DFT-r2SCAN run on Ti2FeB2 in Cmmm finished: formation energy = -0.7 eV/atom
r2SCANh run on LaScSe3 in Cmcm finished: calculated bandgap energy = 1.0 eV
DFT-PBE run on LiScNiSi in F-43m finished: G = 74 GPa, Young's modulus = 180 GPa
r2SCAN+rVV10 run on MnNi3Sb2 in R-3m finished: mass per unit volume = 8.18 g/cc, ΔE vs. competing phases = 129 meV per atom, atomization energy per atom = 4.13 eV/atom, density of states at the Fermi level = 0.63 per eV per atom
r2SCAN+D4 run on F3 Si1 in C2/m, no. 12 finished: net magnetization = 0.0 μB per atom
r2SCAN+U run on Ni2B6O11 in C2 finished: V/N = 8 Å3/atom
a test of r2SCAN+rVV10's magnetic order (no splitting calculated) run on F4 Mn1 in Fdd2, no. 43 finished: HSE06-calculated average altermagnetic (AM) splitting of opposite-spin bands = 0.000 eV
DFT-r2SCAN run on Eu1 Ge4 In2 Ir4 in I-42m, no. 121 finished: mass per unit volume = 11.40 g/cc, ΔE vs. competing phases = -44 meV per atom, atomization energy per atom = 5.20 eV/atom
PBEsol+DMFT at 600 K run on Cs1 Fe1 O2 in P41212, no. 92, double counting: following, kelvin: 600 finished: magnetic-ion share of the DMFT DOS at the gap edge where that share is smaller (0 if gapless or if a wide band sets the gap) = 47 %
DFT-r2SCAN run on Ba2 O6 Ru1 Sc1 in I4/mmm, no. 139 finished: mass per unit volume = 6.36 g/cc, ΔE vs. competing phases = 9 meV per atom, atomization energy per atom = 5.90 eV/atom
DFT-r2SCAN run on Au2 Mg1 O4 in P-42c, no. 112 finished: mass per unit volume = 8.42 g/cc, atomization energy per atom = 3.67 eV/atom
derived from the RPA on formation and cohesion (on PBEsol's orbitals) run on S13 Sn3 in Cm, no. 8 finished: RPA formation energy per S atom = -0.31 eV
DFT-r2SCAN run on Au1 In1 Tm1 in P-62m, no. 189 finished: bulk modulus K = 99 GPa
r2SCAN+rVV10 run on Na2CuBe3P3 in Cm finished: V/N = 15 Å3/atom
DFT-r2SCAN run on Be1 Ce1 Si2 in Cmcm, no. 63 finished: mass per unit volume = 4.98 g/cc, ΔE vs. competing phases = 47 meV per atom, atomization energy per atom = 4.75 eV/atom, density of states at the Fermi level = 0.73 per eV per atom
DFT-HSE06 run on Co1 Fe1 O5 P1 in C2/c, no. 15 finished: V/N = 11 Å3/atom; vs experimental value: Co1 Fe1 O5 P1 (Pnma): volume 10.90 Å³/atom (diffraction)